## RuCuAl4 (space group R-3m, #166), Si on the Al site (SiAl) (10-fold site), 1 in 16
GGA-PBEsol results
DOS near E_F (about ±0.4 eV): 0.384 states/eV per atom

## Te (space group Pm-3m)
r²SCAN results
DOS near E_F (about ±0.2 eV): 0.544 states/eV per atom
average band velocity magnitude at E_F: 16.09 10⁵ m/s

## WSeTe (space group P63mc), sheet, 3 layers
LDA results
remark: doubtful
conduction band minimum below the vacuum level: 5.33 eV

## rock-salt BaS (space group Fm-3m)
WC results
calculated electronic band gap: 2.03 eV
experiment: band gap 3.81 eV (NaCl structure, 2 K, indirect, X-Gamma)

## ordered Ga0.5Al0.5N, (11-20) film, about 8 Å thick
HSE06@PBE results
conduction band minimum below the vacuum level: 3.16 eV

## PdZnAl (space group F-43m), (110) surface, 6.2 Å film
GGA-PBE results
work function Φ: 4.23 eV

## FeCoNi (space group I4mm, #107)
MEAM (force field) results
elastic stiffness constant C44: 84.81 GPa
polycrystalline Poisson's ratio ν (Hill average): 0.338
v_L (polycrystal): 5.821 km s⁻¹
transverse acoustic velocity v_T in polycrystalline form: 2.880 km s⁻¹
elastic-constant Debye temperature T_D: 428.4 K
experiment: FeCoNi (Fm-3m): Poisson's ratio 0.35 (polycrystal)

## GeSi2C2Sn (space group Cm)
GGA-PBEsol results
DOS near E_F (about ±0.2 eV): 0.109 states/eV per atom

## WC-type MoC, (11-20) surface, 10.2 Å film
GGA-PBE results
mean nearest-neighbour (NN) spacing: 2.139 Å
slab thickness d between the centres of the outermost atoms: 8.571 Å
minimum distance between any two atoms: 2.032 Å

## Li3BiS3 (space group R3c)
HSEsol results
calculated largest gap near E_F: 3.358 eV
calculated highest occupied to lowest unoccupied eigenvalue gap: 3.358 eV

## RuNiAl2 (space group P4/mmm)
GGA-PBEsol results
enthalpy of formation: -0.69 eV per atom

## zinc-blende CdS, (1 1 0) surface, 4.2 Å film
PW91 results
conduction band minimum below the vacuum level: 3.92 eV
experiment: CdS (P63mc): electron affinity 4.8 eV (single crystal, photoemission)